DFT results

Calculations on HfZr2S6 in Immm with MACE-MPA-0 (machine-learned potential) (remark: without LO-TO splitting) yield a top optical phonon of 265 cm-1.
With PBE, we obtain for zinc-blende InSb in F-43m (remark: without LO-TO splitting) a top optical phonon of 166 cm-1. In the lab, it shows a highest zone-centre phonon of 179.5 cm⁻¹ (300 K, THz-TDS and far-FTIR reflectivity).
With CHGNet 0.3.0 (machine-learned potential), we obtain for SnGeO4 in Cmmm (+1% uniaxial strain parallel to [100]) (remark: without LO-TO splitting) a top optical phonon of 714 cm-1.
Calculations on Zn3SnSe4 in P4/mmm with PET-OMat-S (machine-learned potential) (remark: without LO-TO splitting) yield a top optical phonon of 169 cm-1.
With PET-OMat-S (machine-learned potential), we obtain for TaTiCN in P3m1 (remark: without LO-TO splitting) a top optical phonon of 659 cm-1.
Calculations on thorium dodecaboride in Fm-3m (at a pressure of 10 GPa) with SevenNet-l3i5 (machine-learned potential) (remark: without LO-TO splitting) yield a top optical phonon of 982 cm-1.
With PET-OMat-S (machine-learned potential), we obtain for Ru3CoSi8 in Pm-3m (remark: without LO-TO splitting) a top optical phonon of 347 cm-1.
With rVV10, we obtain for Al4TeSeS2 in P3m1 (remark: without LO-TO splitting) a top optical phonon of 447 cm-1.
Calculations on an isolated sheet of cobalt chloride (strained +2.4% along both in-plane axes) with LDA (remark: without LO-TO splitting) yield a top optical phonon of 260 cm-1.
With Stillinger-Weber (force field), we obtain for Hg2SSe in P-4m2 (+0.5% biaxial strain in the (001) plane) (remark: without LO-TO splitting) a top optical phonon of 337 cm-1.
With PET-OMat-S (machine-learned potential), we obtain for hexagonal cadmium selenide (remark: without LO-TO splitting) a top optical phonon of 174 cm-1.
Calculations on WMo in Cmmm (-1% biaxial strain in the (100) plane) with PBEsol (remark: without LO-TO splitting) yield a top optical phonon of 264 cm-1.
With rev-vdW-DF2, we obtain for MoWS2Se2 in P-6m2 (-3.6% equibiaxial strain in (0001)) (remark: without LO-TO splitting) a top optical phonon of 434 cm-1.
Calculations on CdInYEr in F-43m with PET-OMat-S (machine-learned potential) (remark: without LO-TO splitting) yield a top optical phonon of 133 cm-1.
With PBEsol, we obtain for MoAg in Pmma (remark: without LO-TO splitting) a top optical phonon of 207 cm-1.
With PBE, we obtain for B2 rubidium chloride (remark: without LO-TO splitting) a top optical phonon of 83 cm-1. Experiment gives RbCl (Fm-3m) a highest zone-centre phonon of 118 cm⁻¹ (film, far-infrared transmission).